Task: estimate the PBEsol result for polar orthorhombic (Pca21) Hf0.5Zr0.5O2 with Ce on 6.25% of the cation sites (Hf15Zr15Ce2O64 SQS (one configuration), (001) film, in-plane strain -3% biaxial, single domain, long axis labelled 1, polarization axis labelled 3 with its sense taken from the fluorite parent) (remark: not checked against measurements; functionals disagree widely).
Answer: piezoelectric modulus d33,f of a laterally clamped film along the surface normal -1.41 pm/V

Task: estimate the LC-ωPBE-D3(BJ)/SMD//B3LYP-D4 result for H3PO4-induced splitting of Ga(OH)2(H2O)-AsH2 (GaAs model cluster) at its Ga–As bond under aqueous conditions (1 M etchant, 6 more waters treated explicitly, bond from the metal to the incoming group forms first) (remark: this method missed its lab check; includes the metal's uptake of water; the metal may hold too few waters).
Answer: ΔG(separated reactants → reactant complex) at 25 °C -27.4 kJ/mol, Gibbs free energy change at 25 °C from the separated reactants to transition state 1 (Ga-O bond-forming step) -10.0 kJ/mol, ΔG of the first intermediate (bond unbroken, new non-aqua ligand on the metal) vs. separated reactants at 25 °C -52.4 kJ/mol, Gibbs free energy change from the isolated reactants to the second transition state (hydrogen transfer) at 25 °C 15.8 kJ/mol and Gibbs free energy change at 25 °C from the separated reactants to the second intermediate, with the bond intact and a new non-water ligand on the metal center -27.9 kJ/mol

Q: What does r²SCAN give for GaN (gallium(III) nitride) [P63mc, No. 186] (wurtzite phase, under uniaxial compressive stress in the [2-1-10] direction) (remark: past the first instability in r2SCAN)?
A: The dilatation ΔV/V0 at an applied compressive strain of 16% is -10.0 %, the dilatation ΔV/V0 at an applied compressive strain of 18% is -11.5 %, the dilatation ΔV/V0 at an applied compressive strain of 20% is -13.1 %, the dilatation ΔV/V0 at an applied compressive strain of 22% is -14.6 %, the dilatation ΔV/V0 at an applied compressive strain of 24% is -16.1 % and the dilatation ΔV/V0 at an applied compressive strain of 26% is -17.4 %.

Task: estimate the r²SCAN-D4//ωB97X-D3(BJ) result for the H-loss channel forming OsH⁻ in DEA to gaseous OsH2 (remark: not checked against measurements; a ground state's spin is unsure).
Answer: thermochemical reaction threshold ΔE(0 K) 2.01 eV

Task: estimate the r²SCAN+rVV10 result for the reaction InCl3(g) → InCl2* + Cl* (dissociative adsorption) at the two atoms of one dimer (bare Si and bare Si) on otherwise passivated Si(001)-(2×1):H surface (periodic cell with a 2.36 nm² cross section).
Answer: zero-point correction to the reaction energy (from the separated reactants to the product) 0.04 eV

Task: estimate the r²SCAN-D4//PBE0-D3(BJ) result for the gas-phase reaction SiHBr3 → SiHBr2 + Br.
Answer: reaction enthalpy for bond cleavage at 298 K 365.9 kJ/mol

Task: estimate the rev-vdW-DF2 in VASP result for fluorite-type cobalt disilicide [Fm-3m, No. 225].
Answer: enthalpy of formation -0.46 eV/atom
Measurements on it find a formation enthalpy of -23.6 kcal/mol (CaF2 type, 298 K).

Task: estimate the RPBE-D3//r²SCAN+rVV10 result for RuO4 on the bare (110) surface of rutile TiO2 (molecularly adsorbed at 0.87 per nm²) (remark: not checked against measurements; depends on the slab's thickness).
Answer: adsorbate binding energy Eb (more negative = stronger binding) -0.89 eV

Task: estimate the HSE06 result for a defect pair of a missing N atom and a Ti atom occupying a Si lattice site (v_N–Ti_Si) in β-silicon nitride (charge -2, spin 1/2, on the N site with 3 Si at a mean 1.74 Å, about Cs symmetry, nucleus: N with 2 Si at 1.67 to 1.68 Å and 1 Ti at 2.00 Å, 2.0 Å from the atom with the most spin).
Answer: p contribution to the site's PAW-sphere spin magnetisation -0.007 electrons

Task: estimate the LAK ΔSCF on r²SCAN geometries result for an O atom (neighbours Ga at 1.91 Å (which has 4 O), Ga at 1.94 Å (4 O), Zn at 2.16 Å (4 O), In at 2.31 Å (5 O)) in amorphous indium gallium zinc oxide with an atomic ratio of In:Ga:Zn = 2:1:1 (undefected host, quenched structure no. 1) (remark: not checked against measurements; a learned potential made the glass).
Answer: O 1s core-level binding energy shift relative to the O average in the defect-free film 0.49 eV

Q: What does r²SCAN on HSE06 geometries give for a defect pair of a native Zn interstitial and a N atom occupying an O lattice site (Zn_i–N_O) in wurtzite zinc(II) oxide (charge +2, spin 1/2, about C1 symmetry, nucleus: Zn with 4 O at 1.92 to 2.26 Å, 1 N at 2.11 Å and 5 Zn at 2.48 to 2.65 Å, part of the defect, 2.11 Å from the atom with the most spin)?
A: The local spin population from Voronoi analysis is 0.002 electrons.

Task: estimate the r²SCAN result for Al3Pd5 [Pbam, No. 55] (axis convention c < a < b).
Answer: lattice parameter a 5.378 Å, length of lattice vector b 10.507 Å and c-axis lattice parameter 4.048 Å
Experiment gives it a = 5.35, b = 10.41, c = 4.03 Å (diffraction, on the paper's own axes).

Task: estimate the r²SCAN-D4//ωB97X-D3(BJ) result for the gas-phase dissociative ionization e⁻ + GaMe(tBu) → Ga(tBu)⁺ + CH3 + 2 e⁻ (remark: not checked against measurements).
Answer: thermochemical reaction threshold ΔE(0 K) 8.14 eV

Task: estimate the scalar-relativistic LDA result for an isolated neutral O–Cd atom pair (lowest unrestricted SCF solution located) (remark: unlike r2SCAN's).
Answer: N↑ − N↓ at 2 Å separation 0.00

Q: What does scalar-relativistic Hartree-Fock give for an isolated neutral Hf–Ta atom pair (lowest unrestricted SCF solution located) (remark: unlike r2SCAN's)?
A: The N↑ − N↓ at 0.45 Å separation is 3, the N↑ − N↓ at 1.5 Å separation is 3, the N↑ − N↓ at 1.6 Å separation is 3 and the N↑ − N↓ at 1.8 Å separation is 3.

Q: What does rev-vdW-DF2 give for H2 adsorbed on Rh(111) (remark: this method missed its lab check on binding energies)?
A: The ΔG_ads (harmonic approximation, 200 °C, 10 Pa) is 0.44 eV, the ΔG_ads (harmonic approximation, 300 °C, 10 Pa) is 0.62 eV and the ΔG_ads (harmonic approximation, 400 °C, 10 Pa) is 0.81 eV.